Calculated properties

DFT (r2SCAN) gives Na2FeVF7 (Ima2) a net magnetic moment of 0.18 μB per atom. DFT-PBE gives La3YO6 (P3m1) (-2% uniaxial strain along [1-100]) (remark: doubtful) a hole mass (harmonic mean over directions) of 2.131 m_e. DFT-PBE gives AuAgPb2 (Fm-3m) a density of states within about 0.2 eV of the Fermi level of 0.410 states/eV per atom, a mean Fermi velocity of 8.559 10⁵ m/s, a shear modulus (Hill average) of 6.34 GPa, a Young's modulus (Hill average) of 18.35 GPa, an elastic constant C11 of 60.94 GPa and an elastic constant C12 of 56.24 GPa. DFT-PBE gives ZrTiNbN3 (I4mm) (-0.5% biaxial strain in the (001) plane) a density of states within about 0.2 eV of the Fermi level of 0.432 states/eV per atom, an energy relative to the unstrained cell of 1.151 meV/atom and a mean in-plane stress, positive in tension of -3.303 GPa. PBE+D3 gives Sn3SSe5 (P3m1) (+2% biaxial strain in the (0001) plane, other dimensions held) a computed band gap of 0.38 eV. As measured, unstrained Sn3SSe5 (alloy, P-3m1) has an optical gap of 1.41 eV (300 K, piezoreflectance). DFT-PBE gives FeSiAs (F-43m) a lowest optical phonon at the zone centre (negative if imaginary) of 171.3 cm⁻¹. DFT-PBE gives CsBa2AsCl2 (P-6m2) (remark: doubtful) a mean electronic relative permittivity of 4.715. DFT-PBE predicts that Al4NSb3 (Amm2) (remark: doubtful) has a density of states within about 0.2 eV of the Fermi level of 0.248 states/eV per atom. PBE+D2 gives Li7AgO4 (P-43m) (on the lattice of NaLi7O4) a mean electron effective mass of 0.63 electron masses. PBEsol+U gives Sr2TiPbO6 (I4/m) a computed band gap of 1.42 eV. TPSS gives chromium(III) nitride (CrN) (P-6m2) (-1.2% biaxial strain in the (11-20) plane) a density of states within about 0.2 eV of the Fermi level of 0.723 states/eV per atom and a mean Fermi velocity of 3.311 10⁵ m/s. vdW-DF2 gives ZrMoS4 (P-6m2) (+3% biaxial strain in the (0001) plane, other dimensions held) (remark: doubtful) a density of states within about 0.2 eV of the Fermi level of 0.157 states/eV per atom. DFT-PBEsol gives LiZn (R-3m) (at 1.5 GPa) a lattice constant a of 2.670 Å, a lattice constant c of 13.47 Å, a density of 4.330 g/cm³, a mean distance to the nearest neighbour of 2.670 Å, a shortest distance from Zn to its first shell of neighbours of 2.670 Å and a longest distance from Zn to its first shell of neighbours of 2.724 Å. DFT (r2SCAN) predicts that PtCu2Al3 (P4/mmm) (+2.25% shear strain between [001] and [100]) has a mean distance to the nearest neighbour of 2.577 Å, a shortest distance from Pt to its first shell of neighbours of 2.612 Å and a longest distance from Pt to its first shell of neighbours of 3.102 Å. DFT-PBEsol predicts that Cu2Cd3P10 (R3m) (+1% uniaxial strain along [1-100]) has a hole mass (harmonic mean over directions) of 0.304 m_e, an energy relative to the unstrained cell of 0.713 meV/atom and a uniaxial stress, positive in tension of 1.259 GPa. PET-OMat-S (machine-learned potential) predicts that ordered Ta0.5Nb0.5Co2 (P-6m2) has a formation energy of -0.18 eV per atom. DFT-PBE predicts that ordered In0.25Sc0.375Al0.375N (Cm) has a mean electron effective mass of 0.29 electron masses. GFN1-xTB (tight binding) gives GeSi11 (P-4m2) (+2.4% biaxial strain in the (001) plane) an energy relative to the unstrained cell of 9.755 meV/atom and a mean in-plane stress, positive in tension of 2.842 GPa. DFT (LDA) gives PtPb4 (Ccce) a volume of 26.0 Å³ per atom. In the lab, PtPb4 (P4/nbm) shows a volume of 26.55 Å³/atom (diffraction). PET-OMAD-S+D3(BJ) (machine-learned potential) gives geikielite (MgTiO3) (R-3) a volume of 10.0 Å³ per atom. Experimentally, it has a volume of 10.26 Å³/atom (diffraction). DFT-PBE gives ordered Hf0.25Zr0.5Ti0.25O2 (I-42m) a hole mass (harmonic mean over directions) of 1.710 m_e. DFT-PBEsol predicts that ZrVN2 (P4/mmm) (+2.25% uniaxial strain along [110]) has a net magnetic moment of 0.24 μB per atom. revPBE predicts that Zn2SbI (P-6m2) has a density of states at the Fermi level of 0.311 states/eV per atom and a mean Fermi velocity of 5.967 10⁵ m/s. hybrid DFT (HSE06) gives a two-dimensional (2D) nanosheet of ScSbSeTe2 (-2.4% biaxial strain in its plane) a computed smallest direct gap of 1.519 eV. PET-MAD-S 1.6+D3(BJ) (machine-learned potential) gives InBNP (P3m1) (-1.6% biaxial strain in the (0001) plane) (remark: without LO-TO splitting) a highest zone-center phonon frequency of 909 cm⁻¹. DFT-PBE predicts that ordered Sn0.25Si0.75O2 (P3) (on the lattice of GeSi3O8) has a mean electron effective mass of 0.72 electron masses. DFT-PBE gives Fe2Ni3 (P-3m1) (-4.5% biaxial strain in the (0001) plane) a computed band gap of 0.00 eV. PBE+D3(BJ) predicts that NbCl4 (C2/m) (at 2 GPa) has a computed smallest direct gap of 0.987 eV. PBE0 gives ZrSnSe4 (P-3m1) (+1% biaxial strain in the (0001) plane) a computed band gap of 1.62 eV. DFT-PBEsol predicts that La2NiSiO6 (P4/mmm) has a volume of 10.8 Å³ per atom. PBE+D3(BJ) gives InB5N5P (Cm) a formation energy of -0.83 eV per atom. GFN1-xTB (tight binding) gives Ga8P7As (R3) (-2% biaxial strain in the (0001) plane) a volume of 20.5 Å³ per atom.